DFT results

tetragonal Ag2Cu7 (space group I4/mmm), (110) face, 5.8 Å thin film
functional: DFT-r2SCAN
E_surf: 1.44 J/m^2

tetragonal Sc5RuAu4 (space group P4/mmm), (101) face, 12.9 Å thin film
functional: SevenNet-l3i5 (machine-learned potential)
E_surf: 1.18 J/m^2

tetragonal Sc5MnCu4 (space group P4/mmm), (110) face, 6.7 Å thin film
functional: r2SCAN+rVV10
E_surf: 1.54 J/m^2

cubic TaCr2 (space group Fd-3m), Mo incorporated on the Cr sublattice (MoCr), substitution level 1/16
functional: rMS-RPBEl
substitution energy E_sub: 0.28 eV

InAu7Ge2 (space group I4/mmm)
functional: optPBE-vdW
remark: doubtful: it includes the strain energy of another functional's geometry
heat of formation: 0.06 eV per atom

monoclinic MgGa2SnN4 (space group Pm), neutral Ga monovacancy (VGa) (site 2 of 2), 32-site supercell
functional: DFT (LDA)
remark: doubtful
calculated largest energy gap near the Fermi level: 0.616 eV

Ti2Ru3Ni2Al3 (space group P4mm), (110) surface, 8.5 Å film
functional: DFT-r2SCAN
average distance from each atom to its closest neighbor: 2.499 Å
distance between the top and bottom atomic planes of the slab: 6.578 Å
shortest interatomic distance: 2.395 Å

Sn5Ge2Si5 (space group P1), neutral Ge vacancy (next to 2 Si and 2 Sn), 24-atom cell, from the pure elements
functional: vdW-DF3-opt1
remark: doubtful: it includes the strain energy of another functional's geometry
formation energy E_f: 1.54 eV

orthorhombic Ca2BN2F (space group Pnma), (001) face, 5.0 Å thin film
functional: DFT-PBEsol
electron affinity χ: 2.49 eV

tetragonal Y5Ag2In (space group I4/mcm), Mg incorporated on the In sublattice (MgIn), substitution level 1/4
functional: DFT-r2SCAN
electronic density of states near the Fermi level (within about 0.4 eV): 1.118 states/eV per atom

LaSe2 (space group Immm)
functional: N12
V/N: 28.6 A^3/atom

IrIn3 (space group Pnma), (100) surface, 11.2 Å film
functional: DFT-HSE06
remark: doubtful: it includes the strain energy of another functional's geometry
E_surf: 1.12 J/m^2

monoclinic Ta3NbN5 (space group Cm)
functional: DFT-r2SCAN
mass per unit volume: 11.59 g/cm^3
average distance from each atom to its closest neighbor: 2.107 Å
lattice parameter along the a axis: 9.715 Å
b-axis lattice constant: 4.275 Å
c-axis length: 6.855 Å
β (conventional cell): 134.7 °

trigonal Pt2NiCuAl6 (space group P3m1), Ge incorporated on the Al sublattice (GeAl) (next to 3 Cu and 3 Pt), substitution level 1/24
functional: DFT-HSE06
substitution energy E_sub: 1.40 eV

orthorhombic BaSrPt4GeSb3 (space group I2_12_12_1)
functional: OFR2
electronic density of states near the Fermi level (within about 0.4 eV): 0.482 states/eV per atom

hexagonal CoNi2InSb (space group P-6m2), neutral interstitial In (In_i), 30-atom supercell, referenced to the pure elements
functional: DFT-HSE06
remark: doubtful: it includes the strain energy of another functional's geometry
formation energy E_f: -0.23 eV

tetragonal CrPt5 (space group P4/mmm)
functional: DFT-r2SCAN
remark: doubtful
V/N: 15.1 A^3/atom

monoclinic Fe2Zr3Si4 (space group C2/m), (010) face, 5.8 Å thin film
functional: DFT-HSE06
work function Φ: 4.28 eV

trigonal Sn3Ge11Si2 (space group P3m1), neutral Ge monovacancy (VGe) (site 6 of 11), 48-atom supercell, referenced to the pure elements
functional: DFT-PBEsol
formation energy E_f: 1.24 eV

tetragonal GaB4P4Sb (space group I-4), neutral P monovacancy (VP), 30-site supercell
functional: DFT-r2SCAN
total magnetization of the cell: 0.926 Bohr magnetons
largest single-site spin moment (m_max): 0.290 Bohr magnetons

rhombohedral LiLa2FeO6 (space group R-3), neutral interstitial Li (Li_i), 40-site supercell
functional: r2SCANh
remark: not the ground state; doubtful
calculated largest energy gap near the Fermi level: 1.164 eV

monoclinic CsAuSe3 (space group C2/c), (010) face, 13.1 Å thin film
functional: DFT-HSE06
ionization potential: 5.75 eV

rhombohedral Y3Zn2Al7 (space group R-3m), neutral Zn antisite on the Al site (ZnAl) (6-fold site), 48-site supercell
functional: r2SCAN+SOC
electronic density of states near the Fermi level (within about 0.4 eV): 0.310 states/eV per atom

trigonal Sc3GaAl2N6 (space group P3m1), C incorporated on the N sublattice (CN) (site 6 of 6), substitution level 1/18
functional: DFT-r2SCAN
total magnetization of the cell: 1 Bohr magnetons
largest single-site spin moment (m_max): 0.510 Bohr magnetons

cubic UGa3 (space group Pm-3m), Cd incorporated on the Ga sublattice (CdGa), substitution level 1/24
functional: rMS-RPBEl
electronic density of states near the Fermi level (within about 0.4 eV): 1.072 states/eV per atom
total magnetization of the cell: 0.000 Bohr magnetons
largest single-site spin moment (m_max): 2.182 Bohr magnetons

hexagonal WRh3 (space group P6_3/mmc), vanadium incorporated on the W sublattice, substitution level 1/6
functional: DFT-HSE06
substitution energy E_sub: -0.62 eV

monoclinic LaZrNbN3 (space group P2_1/m), (100) face, 11.2 Å thin film
functional: DFT-r2SCAN
calculated band gap Eg: 0.00 eV

CaRuO3 (space group Pnma)
functional: DFT-PBEsol
V/N: 11.1 A^3/atom
experiment: volume = 11.29 Å³/atom (diffraction)

trigonal Fe3Co2Ni (space group P3m1), (11-20) face, 6.1 Å thin film
functional: DFT-r2SCAN
remark: not the ground state
E_surf: 2.37 J/m^2

orthorhombic K3NbSe2Te2 (space group Fmm2), (110) face, 12.1 Å thin film
functional: r2SCAN+D3(BJ)
E_surf: 0.30 J/m^2

ScZrN2 (space group R-3m), (10-10) surface, 9.2 Å film
functional: DFT-HSE06
work function Φ: 4.01 eV

monoclinic AgAuInAlTe4 (space group C2)
functional: DFT-HSE06
lattice parameter along the a axis: 8.892 Å
b-axis lattice constant: 12.95 Å
c-axis length: 6.287 Å
mass per unit volume: 6.209 g/cm^3
average distance from each atom to its closest neighbor: 2.699 Å
mean separation ⟨d⟩ between silver and its 4 closest neighbors: 2.783 Å